With r²SCAN, we obtain for Ti3Ni2IrAl3 (P-62m) a 450 nm reflectance of 51 %, a 550 nm reflectance of 56 %, a 633 nm reflectance of 56 % and a 650 nm reflectance of 55 %.

Calculations on the Hf-Nb-Al compound Hf2NbAl (P4/mmm) with r²SCAN yield a plasma frequency of 3.76 eV, a root mean square (RMS) electron velocity on the Fermi surface of 3.99 ×10⁵ m/s, a ρ_0λ product of 14.6 ×10⁻¹⁶ Ω m², a min. plasma freq. of 3.35 eV, a highest plasma frequency ω_p in any direction of 4.47 eV and a ρ_0λ along the best axis of 10.2 ×10⁻¹⁶ Ω m².

With r²SCAN, we obtain for the Sc-Pt compound Sc2Pt3 (Fdd2) an absorption cross section per particle volume (C_abs/V) for a small sphere immersed in water, 400 to 700 nm of 12 μm²/μm³ and an absorption cross section per particle volume (C_abs/V) for a small sphere immersed in water, 700 to 1350 nm of 4.1 μm²/μm³.

Calculations on cesium germanide (CsGe) (I4_1/acd) with r²SCAN yield an electron DOS mass m_de of 1.0 m0, an effective DOS N_c (T = 300 K) of 2.7e+19 per cm³, a splitting between the lowest and second-lowest conduction bands of 0.00 eV, a hole eff. mass of 1.5 m0, a hole DOS effective mass of 1.3 m0 and a valence-band effective DOS at 300 K of 3.7e+19 per cm³.

Calculations on Ag3 Li3 P2 S8 (P1) with r2SCAN with spin–orbit coupling yield an energy separation of the spin-split valence bands of 4 meV, a spin-splitting coefficient α_VB of 0.08 eV Å and a spin-orbit-induced spin splitting in the conduction band of 0.00 meV.

With r²SCAN, we obtain for α-UOF4 a V_zz(U) of 69.8 ×10²¹ V/m², an EFG asymmetry (U) of 0.64, a V_zz(O) of 2.30 ×10²¹ V/m², an EFG asymmetry (O) of 0.38, an absolute value of the nuclear quadrupole coupling constant of oxygen of 1.43 MHz and a highest O NQR frequency of 0.417 MHz.

With r2SCAN+rVV10, we obtain for K2CuVSe4 (Fddd) a second-order elastic constant C11 of 76.4 GPa, a second-order elastic constant C12 of 18.2 GPa, a second-order elastic constant C13 of 13.7 GPa, a second-order elastic constant C22 of 33.2 GPa, a second-order elastic constant C23 of 11.4 GPa and a second-order elastic constant C33 of 38.2 GPa.

Calculations on potassium promethium indium iodide (KPmIn2I6) (R3) with r2SCAN+rVV10 yield a first-neighbor distance r(Pm–I) of 3.08 Å, a first-neighbor distance r(K–I) of 3.40 Å and a first-neighbor distance r(In–I) of 3.42 Å.

Calculations on Am1 Fr1 Po2 (R-3m) with r2SCAN+rVV10 yield an average net Bader charge per Fr atom of 0.73 e, an average net Bader charge per Am atom of 1.42 e and an average net Bader charge per Po atom of -1.08 e.

Calculations on the Zr-Pd-Zn compound ZrPdZn4 (P6/mmm) with r²SCAN yield a V_zz(Zr) of -9.49 ×10²¹ V/m², an EFG asymmetry (Zr) of 0.00, an absolute value of the nuclear quadrupole coupling constant of zirconium of 40.4 MHz, a highest Zr NQR frequency of 12.1 MHz, a V_zz(Pd) of -3.23 ×10²¹ V/m² and an EFG asymmetry (Pd) of 0.00.

Calculations on B1 Br3 P4 S3 (P2_1/m) with r2SCAN+rVV10 yield a band-gap shift per unit pressure of -80.9 meV/GPa, a calculated derivative of the band gap with respect to ln V of 0.99 eV, a calculated change in the smallest direct energy gap per unit volumetric strain of 0.91 eV and an inverse volume compressibility of 12.3 GPa.

With r2SCAN+U, we obtain for rubidium potassium cerium fluoride (Rb2KCeF6) (P2_1/c) an average net Bader charge per Rb atom of 0.91 e, an average net Bader charge per K atom of 0.89 e, an average net Bader charge per Ce atom of 2.28 e and an average net Bader charge per F atom of -0.83 e.

Calculations on yttrium bismuth sulfide (Y4Bi2S9) (P-3c1) with r2SCAN+rVV10 yield a bulk modulus K of 73 GPa.

Calculations on Cs2TlF5 (C2/m) with r²SCAN yield an electron DOS mass m_de of 0.85 m0, an effective DOS N_c (T = 300 K) of 2e+19 per cm³, a splitting between the lowest and second-lowest conduction bands of 1.53 eV, a hole eff. mass of 41 m0, a hole DOS effective mass of 24 m0 and a valence-band effective DOS at 300 K of 2.9e+21 per cm³.

With r²SCAN, we obtain for barium platinum fluoride (Ba2PtF6) (Cmce) an electron m* (∥ c) of 11 m0 and an electron m* (∥ b) of 11 m0.

Calculations on Rb2Ni(SO4)2·6H2O (P21/c) with r2SCAN+U yield an average volume per atom of 10.8 Å³/atom. In experiments on it, the volume is 10.93 Å³/atom (293 K, diffraction).